At the PBE+D3(BJ) level, a neutral W vacancy in WSe2 [P63/mmc] (under -4.5% of biaxial strain in the (0001) plane, 24-atom cell) shows an average outward breathing displacement of the defect's nearest neighbours of -0.099 angstrom and a max. displacement of host atoms of 0.103 angstrom. According to r2SCAN+D3(BJ), an atomically thin sheet of GaNbS2Se2 [Pm, #6] (2 layers thick) (remark: doubtful) has an electron affinity χ of 5.42 eV. At the HSE06 level, an atomically thin sheet of boron nitride [P-6m2, #187] (1-layer slab) shows a calculated energy band gap of 5.63 eV. Measurements on BN (P-6m2) find an optical gap of 5.83 eV (film, 1 layer, UV-vis absorption). At the PET-OMat-S (machine-learned potential) level, an orthorhombic lithium superoxide(001) slab (6.6-Å-thick slab) shows a surface energy γ of 0.33 J/m². According to PBEsol, a beta-tritin tetranitride(0001) slab [P6_3/m, #176] (5.2-Å-thick slab) has a mean NN distance of 2.010 angstrom, a film thickness measured between the outermost atomic centers of 4.795 angstrom and a minimum interatomic distance of 1.939 angstrom. According to PW91, a neutral F interstitial (F_i) in trigermanium tetranitride [I-43d, #220] (nitrogen-rich, 28 atoms/cell) (remark: doubtful: it includes the strain energy of another functional's geometry) has an E_form of 1.48 eV. At the PBE+D3(BJ) level, the (001) surface of rock-salt CsCl [Fm-3m] (10.3 Å film) (remark: doubtful: it includes the strain energy of another functional's geometry) shows a surface energy γ of 0.18 J/m². At the PBE level, the (110) surface of MnP-type NiSi [Pnma] (8.4 Å film) shows a work function Φ of 4.59 eV. In experiments on NiSi (Pnma), the work function is 4.84 eV (approximate value). At the PBE0@PBE level, an atomically thin sheet of tetradymite-type Bi2Se2Te (1-layer slab) shows an ionization potential of 6.57 eV. At the PBEsol level, the (11-20) surface of InAl2BP4 [P3m1] (3.8 Å film) shows an ionization potential of 5.20 eV. At the LDA level, a SnGeS2(010) slab [Cm, #8] (5.9-Å-thick slab) shows a surface energy γ of 0.51 J/m². According to MACE-MPA-0 (machine-learned potential), NiRhCuAl [Pmm2, #25] has a lowest ω_opt(Γ) (< 0 if imaginary) of 116.5 cm^-1. At the LDA level, PdIn4 [Ccce, #68] shows a calculated energy band gap of 0.00 eV. At the LDA level, an InAlN2(11-20) slab [P3m1, #156] (6.7-Å-thick slab) shows an electron affinity χ of 4.48 eV. According to r2SCAN, NaCl-type potassium bromide has a total (electronic + ionic) dielectric constant of 4.8. Experimentally, it has a static permittivity of 4.78 (298 K, at 2 MHz). At the PBE level, Ag incorporated on the Si sublattice (AgSi) in hafnium(IV) silicate [F-43m, #216] (1/4 substitution) shows a net spin magnetic moment per cell of 1 μ_B and a maximum spin magnetic moment on a single atom of 0.229 μ_B. At the MACE-MPA-0+D3(BJ) (machine-learned potential) level, monoclinic indium orthotantalate shows an enthalpy of formation of -2.57 eV atom⁻¹. At the LDA+U level, CdCoC2O6 [R-3, #148] shows a net spin moment of 0.30 μB per atom. According to PW91, La3ScO6 [R3, #146] has a conduction-band effective mass of 0.87 m_e. At the SevenNet-l3i5 (machine-learned potential) level, O substituting for Cl (site 2 of 5) in Sc7Cl10 [C2/m] (1 in 20) shows a substitution energy of -2.34 eV. At the PBEsol level, the (10-10) surface of NiFe [R-3m] (3.6 Å film) shows a net spin moment of 1.77 μB per atom. At the LDA level, the neutral Si vacancy (VSi) (site 4 of 6) in Si6C5Ge [P1, #1] (cell size N_atoms = 36) shows a DOS near E_F (about ±0.4 eV) of 0.179 states/eV per atom. At the PBE level, O incorporated on the N sublattice (ON) (next to 4 Ti and 2 Zr) in ZrTiN2 [P4/mmm, #123] (with 25% oxygen) shows a DOS near E_F (about ±0.4 eV) of 0.529 states/eV per atom. At the PBEsol level, a (101)-cut slab of BaMn2P2 (around 7 Å in thickness) shows a DOS near E_F (about ±0.2 eV) of 0.788 states/eV per atom, a spin polarization near E_F of -52.01 % and a maximum spin magnetic moment on a single atom of 2.596 μ_B.